EAM (force field) predicts that the (110) surface of B33 ZrNi (Cmcm) (9.4 Å film) has a surface formation energy of 2.37 J/m².
PET-OMAD-S (machine-learned potential) gives a neutral vacancy on the Al sublattice (site 4 of 7) in Os₄Al₁₃ (P1̄, triclinic) (34-atom host supercell, Os-rich regime) an E_f of 0.62 eV.
r2SCAN gives a neutral Se interstitial in barium triselenide (P4̄2₁m, tetragonal) (calculated in a cell of 32 atoms) a maximum host-atom displacement Δr_max of 0.625 Å.
HSE06@PBE predicts that a sheet of InSe (R3m) (1 layer) has a calculated band-gap energy of 2.38 eV. As measured, InSe (R3m) has a band gap of 1.62 eV (nanostructure, 4 layers, 300 K, Photoluminescence).
PBE predicts that the (010) face of RuTiO₄ (Cmmm, orthorhombic) (film thickness 6.7 Å) has a total magnetic moment per atom of 0.30 Bohr magnetons per atom.
PBEsol predicts that the (0001) face of alpha-titanium (P6₃/mmc, hexagonal) (film thickness 18.6 Å) has a DOS within ~0.2 eV of E_F of 1.410 states/eV per atom.
MACE-MPA-0 (machine-learned potential) predicts that MgCd4ZnO6 (Cm) has a B_0 of 132 GPa.
PBEsol gives a 2D sheet of ZrHf₂S₆ (C2/m, monoclinic) (1L) (remark: doubtful: it includes the strain energy of another functional's geometry) an enthalpy of formation of -1.58 eV/atom.
PBE gives the (112̄0) face of AlB2-type vanadium diboride (film thickness 9.0 Å) a DOS within ~0.2 eV of E_F of 0.446 states/eV per atom.
PBE0@PBE predicts that the (010) face of magnesium orthostannate (Pbam, orthorhombic) (film thickness 4.9 Å) has a VBM depth below vacuum of 7.97 eV.
r2SCAN gives Zn substituting for Pd in SrPd2As2 (P2/m) (1 in 12) a ΔE_sub of 0.39 eV.
PBEsol predicts that the (010) surface of CaF2 (Pnma) (3.6 Å film) has a VBM depth below vacuum of 9.25 eV. In experiments on CaF2 (Fm-3m), the ionisation energy is 11.96 eV (printed as work function, counted from valence band top).